First-principles data

Compound  Symmetry  Case  Functional  Remark  Result  experimental value
Sr2LaNbN4  Pmn21  neutral V_N defect (site 2 of 3), 32-atom simulation cell  r2SCAN meta-GGA  -  total magnetization of the cell 1 μB; maximum local spin moment 0.079 μB  -
HfPdSi2  Pmc21  -  HSE06 hybrid DFT  doubtful: it includes the strain energy of another functional's geometry  enthalpy of formation -0.51 eV atom⁻¹  -
ZnAlPS  R3m  -  r2SCAN meta-GGA  -  enthalpy of formation -0.88 eV atom⁻¹  -
In2BP3  I-4m2  -  r2SCAN+D3(BJ)  doubtful  electron effective mass 0.26 m₀  -
Sc2Si3Ge3  C2/m  -  PET-OMat-S (machine-learned potential)  -  ΘD (elastic) 434.4 K  -
Cd3HgTe4  I-42m  Se_Te defect, 1 in every 16 substituted  HSE06 hybrid DFT  -  calculated widest gap in the density of states around EF 1.057 eV; calculated HOMO-LUMO energy gap ΔEHL 1.057 eV  Cd0.75Hg0.25Te (alloy, F-43m): optical gap 1.15 eV (film, electrodeposited as x = 0.72, annealed at 300 C with Hg loss, optical absorption)
CdZn5Se6  Cm  -  HSE06 hybrid DFT  -  calculated widest gap in the density of states around EF 2.186 eV; calculated HOMO-LUMO energy gap ΔEHL 2.186 eV  CdZn5Se6 (alloy, F-43m): band gap 2.43 eV (295 K, free-exciton photoluminescence)
La3Al2I2  P-1  neutral Al-on-I antisite (next to 5 La), 28-atom cell, from the pure elements  HSE06 hybrid DFT  doubtful: it includes the strain energy of another functional's geometry  defect formation enthalpy ΔHf 3.84 eV  -